{"compound": "tetragonal NaAlH4", "system": "under biaxial strain of -4.5% in the (001) plane, other dimensions fixed", "method": "HSE06@PBE", "calculated bandgap [eV]": 5.67}
{"compound": "monoclinic PdPt3SiGe3", "space_group": "Pm, monoclinic", "system": "(010) biaxial strain, ε = +1.6%", "method": "PW91", "calculated bandgap [eV]": 0.00}
{"compound": "rhombohedral ordered LiCl0.5I0.5", "space_group": "R-3m, rhombohedral", "method": "GW (G0W0 from PBE)", "calculated bandgap [eV]": 5.26}
{"compound": "orthorhombic FeNiB2", "space_group": "Amm2, orthorhombic", "system": "+1.5% shear, axes [001] and [010]", "method": "vdW-DF2", "calculated bandgap [eV]": 0.00}
{"compound": "V2O2ClBr", "system": "nanosheet", "method": "GGA-PBE", "calculated bandgap [eV]": 0.00}
{"compound": "orthorhombic In3Ga3PAs5", "space_group": "Pmm2, orthorhombic", "method": "PBEsol0", "calculated bandgap [eV]": 1.51}
{"compound": "tetragonal Pd8PI", "space_group": "P-4, tetragonal", "system": "+2% strain applied along the [110] axis", "method": "r²SCAN", "calculated bandgap [eV]": 0.00}
{"compound": "tetragonal Pb2AlTaO6", "space_group": "P4/mmm, tetragonal", "method": "r2SCAN+rVV10", "calculated bandgap [eV]": 1.84}
{"compound": "Fe3Ni3Se8", "space_group": "C2/m", "system": "-3% biaxial strain in the (001) plane", "method": "optB88-vdW", "calculated bandgap [eV]": 0.00}
{"compound": "TaPtS2Se2", "space_group": "C2/m", "method": "r2SCAN+rVV10", "calculated bandgap [eV]": 0.00}
{"compound": "β-Si3N4", "system": "-2% strain applied along the [1-100] axis", "method": "GGA-PBE", "calculated bandgap [eV]": 4.15, "experiment": "unstrained Si3N4 (amorphous): band gap 5.0 eV (stoichiometric)"}
{"compound": "spinel MgGa2O4", "system": "(001) biaxial strain, ε = +1.5%", "method": "DFT-LDA", "calculated bandgap [eV]": 3.37}
{"compound": "cubic ZnTe", "space_group": "F-43m, cubic", "method": "RPBE", "calculated bandgap [eV]": 1.06, "experiment": "band gap 2.2 eV (sphalerite)"}
{"compound": "InAgSi2O6", "space_group": "I-42m", "system": "at 4 GPa", "method": "GGA-PBE", "calculated bandgap [eV]": 0.27}
{"compound": "tetragonal YRh2Si2", "space_group": "I4/mmm, tetragonal", "method": "PBEsol+SOC", "calculated bandgap [eV]": 0.00}
{"compound": "Ba2YTaO6", "space_group": "P4/mmm", "method": "HSEsol", "calculated bandgap [eV]": 4.01, "experiment": "Ba2YTaO6 (Fm-3m): band gap 4.6 eV (powder, diffuse reflectance)"}
{"compound": "low clinoenstatite MgSiO3", "system": "(010) biaxial strain, ε = +0.8%", "method": "mBJ", "calculated bandgap [eV]": 6.99, "experiment": "unstrained MgSiO3 (enstatite, Pbca): band gap 8.8 eV (300 K, normal-incidence specular reflectance)"}
{"compound": "tetragonal Ba2ScNbO6", "space_group": "P4/mmm, tetragonal", "method": "GW (G0W0 from PBE)", "calculated bandgap [eV]": 1.97}
{"compound": "tetragonal LiBeAs", "space_group": "P4/nmm, tetragonal", "method": "HSE06@PBE", "calculated bandgap [eV]": 1.66}
{"compound": "orthorhombic InI", "space_group": "Cmcm, orthorhombic", "method": "GGA-PBE", "calculated bandgap [eV]": 1.28}
{"compound": "rhombohedral CoZnOTe", "space_group": "R3m, rhombohedral", "system": "(0001) biaxial strain, ε = -0.5%", "method": "optB86b-vdW", "calculated bandgap [eV]": 0.00}
{"compound": "Cs2BaSnI6", "space_group": "P4/m", "system": "-0.5% biaxial strain in the (001) plane", "method": "HSE06@PBE", "calculated bandgap [eV]": 2.12}
{"compound": "rhombohedral Mn3TeO6", "space_group": "R-3, rhombohedral", "method": "GGA-PBEsol", "remark": "not the ground state", "calculated bandgap [eV]": 0.00, "experiment": "optical gap 2.6 eV (from a plot for an indirect gap, at room temperature, by diffuse reflectance, on a powder)"}
{"compound": "tetragonal BaCaZr2O6", "space_group": "P4/mmm, tetragonal", "method": "HSE06@PBE", "calculated bandgap [eV]": 5.07}